First-principles data

When CuCNS (P6₃mc) (ε_biax = -0.5% in the (101̄0) plane) is calculated with r2SCAN (remark: without LO-TO splitting), the highest-frequency Γ mode without LO–TO splitting is 2213 cm^-1. In the lab, unstrained CuCNS (3-layer polytype, R3m) shows a highest zone-centre phonon of 2173 cm⁻¹ (powder, Raman). When Sr₄As₂BrI (R3̄m) is calculated with PET-OMat-S (machine-learned potential) (remark: without LO-TO splitting), the highest-frequency Γ mode without LO–TO splitting is 177 cm^-1. We ran PBEsol on two-layer pseudowollastonite (CaSiO₃) (C2/c) (-1.2% [001] uniaxial strain) (remark: without LO-TO splitting) and found that its highest-frequency Γ mode without LO–TO splitting is 1148 cm^-1. When NiPdZrGe (F4̄3m) is calculated with SevenNet-0 (machine-learned potential) (remark: without LO-TO splitting), the highest-frequency Γ mode without LO–TO splitting is 164 cm^-1. When Al₃Ru₂ (I4/mmm) (+1% [100] uniaxial strain) is calculated with PET-OMat-S (machine-learned potential) (remark: without LO-TO splitting), the highest-frequency Γ mode without LO–TO splitting is 387 cm^-1. When Pt₂NbTa (C2/m) (+2.4% (001) biaxial strain, out-of-plane dimension fixed) is calculated with PET-MAD-S 1.6 (machine-learned potential) (remark: without LO-TO splitting), the highest-frequency Γ mode without LO–TO splitting is 224 cm^-1. We ran PET-OMAD-S (machine-learned potential) on NbRbS₃ (Amm2) (remark: without LO-TO splitting) and found that its highest-frequency Γ mode without LO–TO splitting is 404 cm^-1. We ran r2SCAN on Co2Pt2NiAl (P4mm) (remark: without LO-TO splitting) and found that its highest-frequency Γ mode without LO–TO splitting is 331 cm^-1. When InGeTe₂ (R3̄m) (+3% (0001) biaxial strain, out-of-plane dimension fixed) is calculated with rev-vdW-DF2 (remark: without LO-TO splitting), the highest-frequency Γ mode without LO–TO splitting is 130 cm^-1. We ran MACE-MPA-0 (machine-learned potential) on AgCa₂Ba (P4/mmm) (remark: without LO-TO splitting) and found that its highest-frequency Γ mode without LO–TO splitting is 148 cm^-1. We ran PET-OMAD-S (machine-learned potential) on AlGa₂P₂As (P3̄m1) (remark: without LO-TO splitting) and found that its highest-frequency Γ mode without LO–TO splitting is 271 cm^-1. When AlGaLi₂O₄ (I4̄) is calculated with MACE-MPA-0 (machine-learned potential) (remark: without LO-TO splitting), the highest-frequency Γ mode without LO–TO splitting is 696 cm^-1. We ran PBEsol on Pd₈CuCo (Cmmm) (under 3 GPa pressure) (remark: without LO-TO splitting) and found that its highest-frequency Γ mode without LO–TO splitting is 246 cm^-1. We ran r2SCAN on AlGa₃N₄ (I4̄2m) (ε_biax = +1.2% in the (001) plane) (remark: without LO-TO splitting) and found that its highest-frequency Γ mode without LO–TO splitting is 705 cm^-1. We ran SevenNet-l3i5 (machine-learned potential) on Y4HfZrZn6 (C2/m) (remark: without LO-TO splitting) and found that its highest-frequency Γ mode without LO–TO splitting is 172 cm^-1. We ran MACE-MPA-0 (machine-learned potential) on Bi₃AuNi (P2₁/m) (+2.25% [010]/[001] shear strain) (remark: without LO-TO splitting) and found that its highest-frequency Γ mode without LO–TO splitting is 174 cm^-1.